Computed values

formula  symmetry  system  method  remark  result  measured
tetragonal NbPd5Zn  P4/mmm  neutral Pd antisite on the Zn site (Pd_Zn), vs. pure elements, 28 atoms/cell  DFT-HSE06  doubtful: it includes the strain energy of another functional's geometry  E_f 2.4 eV  -
(110)-oriented L21 ZrNi2Ga surface  -  10.7 Å thick layer  DFT-r2SCAN  -  computed band gap 0.0 eV  bulk ZrNi2Ga (Fm-3m): band gap = 0 eV (a metal, no gap)
rhombohedral V2Mo2Al3  R-3m  W-for-Mo substitution (W_Mo), 1-in-8 replacement  DFT-PBEsol  -  energy of substitution 0.3 eV  -
rhombohedral ordered Sc0.4In0.4Al0.2N  R-3m  Ti-for-Sc substitution (Ti_Sc), 1-in-8 replacement  DFT-r2SCAN  -  energy of substitution 1.5 eV  -
FrLuS2  -  thin film exposing the (11-20) face, thickness ≈ 8 Å, indices referred to the ordered cell  HISS  -  computed band gap 3.5 eV  -
monoclinic Sc6Te4S  C2/m  -  r2SCAN+SOC  doubtful: the cell and its end members may not have kept one structure  excess enthalpy over a mechanical mixture of C2/m Sc6S5 and C2/m Sc6Te5 -5.714 meV per atom  -
orthorhombic Sr3Pt4Zn4  Immm  neutral Zn vacancy (V_Zn) (3-fold site), supercell of 33 atoms  DFT-r2SCAN  -  N(E) within ~0.4 eV of E_F 0.322 states/eV per atom  -
Ba2HgSb2  Cmc21  (100) surface, 7.3 Å film  HSEsol  -  E_vac − E_CBM 3.0 eV  -